Calculated properties

crystal & symmetry & system & method & remark & result & lab value \\
\hline
monoclinic Cu$_{2}$IrO$_{3}$ & C2/m & compare: mixture & DFT-LDA & - & volume in the local-density approximation 11.29 Å3/atom; LDA formation energy -0.697 eV atom⁻¹; largest atomic magnetic moment in the local density approximation 0.57 μB & - \\
L12 ZrPt$_{3}$ & - & compare: structure & DFT-LDA & - & volume in the local-density approximation 15.66 Å3/atom; LDA formation energy -1.074 eV atom⁻¹ & volume 15.88 Å³/atom (diffraction); ZrPt3 (P63/mmc): formation enthalpy -552 kJ/mol (298 K) \\
Ba2NdBiO6 & P21/c & compare: mixture & DFT-LDA & 4f levels left out & volume in the local-density approximation 16.00 Å3/atom; LDA formation energy -2.674 eV atom⁻¹ & - \\
rhombohedral PbMnO$_{3}$ & R$\bar{3}$m & compare: structure & DFT-LDA & - & volume in the local-density approximation 12.58 Å3/atom; LDA formation energy -1.674 eV atom⁻¹; largest atomic magnetic moment in the local density approximation 2.27 μB & - \\